## MgCd4S2Se3 [R3m, rhombohedral]
DFT-r2SCAN results
calculated minimum direct band gap: 1.330 eV

## Na2CdSiSe4 [I-42m]
MS0 results
harmonic average of the effective mass of holes over crystal directions: 1.196 m0

## Sr2AgO2Br [R-3m, rhombohedral]
SOGGA results
remark: doubtful
harmonic average of the effective mass of holes over crystal directions: 5.027 m0

## NbRuCo2 [Amm2, orthorhombic]
r2SCAN-L results
remark: doubtful: it includes the strain energy of another functional's geometry
ΔHf: -0.08 eV per atom

## Hf4TiSe5Te5 [P3m1, trigonal]
DFT-HSE06 results
electronic density of states near the Fermi level (within about 0.4 eV): 0.179 states/eV per atom

## BaMgC2N4 [R-3m, rhombohedral]
DFT-PBEsol results
calculated density: 3.337 g/cm3
average nearest-neighbor distance: 1.555 Å
cell parameter a: 3.689 Å
c-axis lattice parameter: 30.62 Å
average Ba-site bond length (6 nearest neighbors): 2.666 Å

## β-Li3TaO4, [001] axis strained uniaxially by -1%
DFT-PBEsol results
mean atomic volume: 9.2 Å^3/atom
experiment: unstrained Li3TaO4 (C2/c): volume = 9.43 Å³/atom (293 K, diffraction)

## K2PdHg2Cl8 [C2/m], +1.5% biaxial strain in the (100) plane
DFT (LDA) results
remark: doubtful: it relaxed to a cell whose proportions differ from the given one's by over 8%
harmonic average of the effective mass of holes over crystal directions: 1.553 m0
strain energy: 1.810 meV/atom
mean in-plane stress σ∥ (positive = tensile): 0.830 GPa